First-principles data

Task: estimate the AM05 result for PbCdSeTe (R3m, No. 160) (+1.6% [0001] uniaxial strain, lateral dimensions fixed) (remark: doubtful: the gap is so narrow that the bands may be crossed or inverted).
Answer: theoretical minimum direct energy gap 0.818 eV

Task: estimate the PBEsol result for sodium iron oxide (Na2FeO3) (Cmc21, No. 36) (-0.5% (001) biaxial strain).
Answer: distance from sodium to the furthest atom in its first coordination sphere 2.381 Å and relative change in the (001) interplanar spacing 0.617 %

Task: estimate the PBEsol result for CrBiMoSb3 (Pm).
Answer: theoretical VBM–CBM gap 0.0 eV

Q: What does PBE give for hafnium tantalum chromium nitride (HfTaCrN3) (Imm2, No. 44) (at the lattice parameters of HfTaNbN3)?
A: The density of electronic states g(E) within roughly 0.2 eV on either side of the Fermi level is 0.452 states/eV per atom, the spin polarization around the Fermi energy is 10.98 % and the highest spin moment of any atom is 2.252 μ_B.

Q: What does r2SCAN give for ordered Ge0.5Si0.5O2 (P321, No. 150)?
A: The lattice parameter a is 5.104 Å, the cell length c is 8.888 Å, the theoretical density is 2.728 g/cm3, the mean nearest-neighbour (NN) spacing is 1.659 Å, the shortest center-to-vertex distance in the Ge coordination polyhedron is 1.717 Å and the distance from germanium to the furthest atom in its first coordination sphere is 1.743 Å.

Q: What does PET-OMat-S (machine-learned potential) give for gold cadmium antimonide (AuCdSb) (F-43m, No. 216) (ε_[001] = +2.4%, uniaxial)?
A: The cell volume per atom is 25 Å^3/atom.

Task: estimate the r2SCANh result for CdCuV2O7 (C2).
Answer: highest spin moment of any atom 0.740 μ_B

Task: estimate the MACE-MPA-0 (machine-learned potential) result for Ge2Sb2SeTe4 (Cm, No. 8) (-0.8% (001) biaxial strain).
Answer: strain energy per atom 0.838 meV/atom and ⟨σ_∥⟩ (tension positive) -0.541 GPa

Task: estimate the rigid-ion Morse (force field) result for TiSiO4 (Cc, No. 9).
Answer: compression modulus 109 GPa

Task: estimate the optB88-vdW result for TaNb2Ru9 (Cmmm) (+1.6% biaxial strain in the (100) plane).
Answer: density of electronic states g(E) within roughly 0.4 eV on either side of the Fermi level 1.163 states/eV per atom

Q: What does HSE06@PBE give for a sheet of Pb2SSe (remark: doubtful)?
A: The electron affinity (EA) is 2.9 eV.

Q: What does PET-MAD-S 1.6 (machine-learned potential) give for ordered Si0.5Ge0.5 (Cm, No. 8)?
A: The cell volume per atom is 21 Å^3/atom.

Task: estimate the PBEsol result for 4H-SiC ((0001)-plane biaxial strain: -3.6%, cell clamped out of plane).
Answer: electron band mass 0.34 m_e
When unstrained SiC (4H, P63mc) is measured, the electron mass is 0.36 m_e (conductivity).

Q: What does WC give for vanadium titanium carbide (V2TiC3) (P-3m1, No. 164) (remark: doubtful: it includes the strain energy of another functional's geometry)?
A: The E_form is -0.7 eV per atom.

Q: What does PBEsol give for TiNb2N3 (I4/mmm)?
A: The E_form is -1.5 eV per atom.

Q: What does LDA give for Pb5C3Ge2 (R3m, No. 160)?
A: The theoretical density is 9.877 g/cm3, the mean nearest-neighbour (NN) spacing is 2.282 Å, the lattice parameter a is 3.310 Å, the cell length c is 64.71 Å and the avg. 1NN shell distance (Pb site) is 3.023 Å.

Q: What does PBEsol give for MoRh5 (Cm)?
A: The E_form is -0.1 eV per atom.

Task: estimate the PBEsol result for lithium calcium aluminum fluoride (LiCaAlF6) (P312, No. 149).
Answer: theoretical VBM–CBM gap 7.8 eV
In the lab, LiCaAlF6 (P-31c) shows an optical gap of 11.07 eV (VUV absorption edge at 112 nm).

Q: What does PBE give for In2AlP2Sb (I-4m2) (-0.75% biaxial strain in the (001) plane)?
A: The relative change in the (001) interplanar spacing is 0.839 %.

Q: What does MACE-MPA-0 (machine-learned potential) give for InAuO (Cmme)?
A: The softest optical mode frequency at q = 0 (negative if unstable) is -49.22 cm^-1.

Q: What does r2SCAN give for TaHf2Si3C6 (P3m1, No. 156) (remark: doubtful: it includes the strain energy of another functional's geometry)?
A: The E_form is -0.2 eV per atom.

Task: estimate the MACE-MPA-0 (machine-learned potential) result for ZrW2 (Fd-3m) (-3.6% biaxial strain in the (001) plane, other dimensions held).
Answer: softest optical mode frequency at q = 0 (negative if unstable) 101.9 cm^-1

Task: estimate the r2SCAN result for titanium vanadium nitride (Ti4VN5) (R-3m, No. 166).
Answer: lattice parameter a 2.981 Å, cell length c 36.42 Å, theoretical density 5.552 g/cm3, mean nearest-neighbour (NN) spacing 2.101 Å, shortest center-to-vertex distance in the N coordination polyhedron 2.086 Å and distance from nitrogen to the furthest atom in its first coordination sphere 2.124 Å

Task: estimate the PBEsol result for chromium iron carbide (Cr2Fe2C) (P4/mmm, No. 123) (remark: doubtful: the average over energy may be far from the value at the Fermi level itself, and can even change the other way).
Answer: density of electronic states g(E) within roughly 0.2 eV on either side of the Fermi level 0.885 states/eV per atom

Q: What does PBE+D3(BJ) give for yttrium iodide (YI3) (P-31m, No. 162) (at the lattice parameters of BiI3)?
A: The mean nearest-neighbour (NN) spacing is 3.025 Å and the average nearest-neighbor distance at the 6-coordinate Y site is 3.025 Å.

Q: What does r2SCAN give for B2 TiRu?
A: The theoretical density is 8.548 g/cm3, the mean nearest-neighbour (NN) spacing is 2.659 Å, the lattice parameter a is 3.070 Å and the average nearest-neighbor distance at the 8-coordinate Ti site is 2.659 Å.
Experimentally, it has a = 3.06 Å.

Q: What does MACE-MPA-0 (machine-learned potential) give for niobium tungsten sulfide (NbW3S8) (Cmcm, No. 63) (remark: doubtful: it includes the strain energy of another functional's geometry)?
A: The energy difference ΔE with respect to the Pmm2 ordered configuration is 7.282 meV/atom.

Task: estimate the PBE result for scandium bismuth aluminum oxide (ScBiAl2O6) (R3, No. 146) (ε_[1-100] = +0.8%, uniaxial).
Answer: strain energy per atom 0.481 meV/atom and uniaxial stress σ (positive in tension) 1.988 GPa

Q: What does r2SCANh give for CuSbPBr (P3m1, No. 156) (at the lattice parameters of CuSbPI)?
A: The theoretical VBM–CBM gap is 0.6 eV.

Task: estimate the PBEsol result for Tl3ClBr2 (P-6m2, No. 187).
Answer: electron band mass 0.24 m_e

Q: What does PBE give for Ta2W2C3N (Fmm2) (-4.5% biaxial strain in the (001) plane)?
A: The density of electronic states g(E) within roughly 0.2 eV on either side of the Fermi level is 0.337 states/eV per atom, the strain energy per atom is 117.9 meV/atom and the ⟨σ_∥⟩ (tension positive) is -41.05 GPa.

Task: estimate the PBE result for ordered Hf0.5Ti0.5O2 (P21/m, No. 11).
Answer: lattice parameter a 6.085 Å, b lattice parameter 3.637 Å, cell length c 6.932 Å, theoretical density 6.770 g/cm3, mean nearest-neighbour (NN) spacing 1.911 Å and lattice angle β of the conventional cell 111.8 degrees
In experiments on Hf0.5Ti0.5O2 (Pbcn), the density is 7.21 g/cm³.